Simulation summary

We ran HSE06 hybrid DFT on triclinic Sc5CNCl7 (space group P-1, #2) (far pair) and found that its mean density of states in a window of roughly ±0.4 eV centred on EF is 0.184 states/eV per atom.
When a neutral arsenic vacancy defect (v_As) (site 2 of 2) in orthorhombic ordered In0.5Ga0.5As (space group Pmc21, #26) (32-atom cell) is calculated with HSE06 hybrid DFT, the calculated width of the largest electronic gap close to EF is 0.868 eV and the calculated gap between the highest occupied and lowest unoccupied levels is 0.000 eV. When undoped In0.5Ga0.5As (alloy, F-43m) is measured, the band gap is 0.81 eV.
When rhombohedral Bi6TeO12 (space group R-3, #148) is calculated with DD-RSH-CAM, the calculated width of the largest electronic gap close to EF is 4.506 eV and the calculated gap between the highest occupied and lowest unoccupied levels is 4.506 eV.
We ran GGA-PBEsol on neutral silicon on the germanium site (Si_Ge) (site 5 of 5) in monoclinic ordered Ge0.625Si0.375 (space group Pm, #6) (32-atom cell, Ge-rich) and found that its energy of formation is -0.09 eV.
We ran PET-OMAD-S (machine-learned potential) on cubic HfZrMoZn (space group F-43m, #216) and found that its polycrystalline shear modulus in the Voigt-Reuss-Hill approximation is 43.65 GPa, its Hill Young's modulus EH is 118.5 GPa, its second-order elastic constant C11 is 174.7 GPa, its second-order elastic constant C12 is 119.7 GPa, its second-order elastic constant C44 is 59.54 GPa and its Poisson's ratio (Hill) is 0.357.
When a (10-10)-oriented trigonal Pb6STe5 surface (space group P-3m1, #164) (11.7 Å film) is calculated with optPBE-vdW, the electron affinity χ is 4.35 eV.
We ran MEAM (force field) on a (001)-oriented orthorhombic FeCoNi3 surface (space group Cmcm, #63) (6.9 Å film) and found that its surface energy γ is 2.09 J/m².
When neutral palladium on the gold site (Pd_Au) in monoclinic Pd2AuAg2In2 (space group C2/m, #12) (28-atom cell, from the pure elements) is calculated with GGA-PBEsol, the energy of formation is -0.36 eV.
We ran GGA-PBEsol on the (100) surface of BaSrRhO3 (space group C2/m) (19.6 Å film) and found that its calculated bandgap energy is 0.00 eV.
When a (11-20)-oriented CuPt-ordered GaP0.5As0.5 surface (5.9 Å film) is calculated with HSEsol, the calculated bandgap energy is 0.91 eV. Experiment gives bulk GaP0.5As0.5 (alloy, F-43m) a band gap of 2.0 eV (300 K).
When tetragonal ordered Mg0.5Cd0.25Zn0.25O (space group I-42m, #121) is calculated with r2SCAN meta-GGA, the mean atomic volume is 12.8 Å³/atom.
We ran r2SCAN meta-GGA on tetragonal BaCuGe3 (space group I4mm, #107) and found that its mean density of states in a window of roughly ±0.4 eV centred on EF is 0.254 states/eV per atom.
When Pb substituting for As in Zr4C2SbAs (space group P-6m2) (1 in 4) is calculated with optB88-vdW (remark: doubtful: it includes the strain energy of another functional's geometry), the substitutional energy is 2.43 eV.
We ran HSE06 hybrid DFT on triclinic LiC2HO2 (space group P-1, #2) and found that its calculated width of the largest electronic gap close to EF is 4.593 eV and its calculated gap between the highest occupied and lowest unoccupied levels is 4.593 eV.
We ran r2SCAN+rVV10 on a neutral chlorine vacancy defect (v_Cl) in trigonal CoTcCl6 (space group P-31m, #162) (24-atom cell) and found that its average outward relaxation of the first-neighbor shell around the defect is 0.235 Å and its greatest distance moved by any host atom is 0.308 Å.
We ran GGA-PBEsol on a (110)-oriented orthorhombic AuAg3 surface (space group Cmcm, #63) (9.9 Å film) and found that its surface energy γ is 1.32 J/m².
When SrY2Te4 (space group Cmcm) is calculated with r2SCAN meta-GGA, the harmonic mean of the directional hole effective masses is 0.436 mₑ.
We ran SOGGA11 on yttrium-site strontium (Sr_Y) (6-fold site) in orthorhombic MgY2O4 (space group Imma, #74) (1 in 8) and found that its total magnetization of the cell is 0.979 μB and its largest on-site spin moment is 0.125 μB.
We ran r2SCAN+rVV10 on the (110) surface of LiNbFeSn (space group F-43m) (4.3 Å film) and found that its work function is 3.56 eV.
When a neutral Ge-on-Ni antisite (site 2 of 3) in Y2Ni4SnGe3 (space group P-4m2) (30-atom cell) is calculated with r2SCAN meta-GGA, the mean density of states in a window of roughly ±0.4 eV centred on EF is 0.447 states/eV per atom.
We ran r2SCAN meta-GGA on a (110)-oriented cubic NbFe2In surface (space group Fm-3m, #225) (4.3 Å film) (remark: doubtful: the reference from which the result counts may be unsound) and found that its surface energy γ is 1.46 J/m².
We ran r2SCAN meta-GGA on tantalum-site ruthenium (Ru_Ta) in β-TaNO (space group P21/c, #14) (1 in 8) and found that its total magnetization of the cell is 1 μB and its largest on-site spin moment is 0.741 μB.
When a nanosheet of monoclinic WMo2S5Te (space group Cm, #8) (1 layer) is calculated with vdW-DF-cx (remark: doubtful), the E_vac − E_VBM is 5.20 eV.
When a (10-10)-oriented trigonal Zr8NO2 surface (space group P-3m1, #164) (11.7 Å film) is calculated with HSE06 hybrid DFT, the calculated bandgap energy is 0.00 eV.
We ran LDA+U+SOC on hexagonal CsNiI3 (space group P63/mmc, #194) (remark: not the ground state) and found that its largest on-site spin moment is 1.448 μB and its highest atom-resolved orbital moment mL in absolute value is 0.128 μB.
We ran r2SCAN meta-GGA on mercury-site lead (Pb_Hg) in cinnabar (mercury(II) sulfide) (space group P3221, #154) (1 in 12) and found that its calculated width of the largest electronic gap close to EF is 1.291 eV and its calculated gap between the highest occupied and lowest unoccupied levels is 1.291 eV. Measurements on undoped HgS (cinnabar (alpha), P3121) find a band gap of 2.1 eV (direct).
When a (11-20)-oriented hexagonal Mo3Ru2Ni surface (space group P-6m2, #187) (5.4 Å film) is calculated with r2SCAN meta-GGA, the average nearest-neighbor distance is 2.510 Å, the film thickness (nucleus to nucleus) is 3.943 Å and the shortest nearest-neighbor distance is 2.362 Å.
When a neutral native platinum interstitial (Pt_i) in tetragonal PtAu4 (space group I4/m, #87) (30-atom cell, Pt-rich) is calculated with r2SCAN+rVV10, the energy of formation is 3.89 eV.
We ran MACE-MPA-0 (machine-learned potential) on trigonal Sr2Ca4La (space group P3m1, #156) and found that its softest optical mode frequency at q = 0 (negative if unstable) is 21.20 cm-1.
When a (11-20) film of PtPdNi2 (about 8 Å thick) is calculated with r2SCAN meta-GGA, the magnetization M is 0.65 μB per atom.
When Ga substituting for In in Pt8In2P (space group Cmmm) (1 in 6) is calculated with r2SCAN meta-GGA, the substitutional energy is 0.09 eV.
We ran PBEsol+DMFT on a thin (110)-oriented layer of HfTiCu (about 11 Å thick) and found that its maximum PM-phase persistent d-shell moment is 0.527 μB, its maximum equal-time d-shell moment is 1.750 μB and its quasiparticle mass enhancement is 1.190.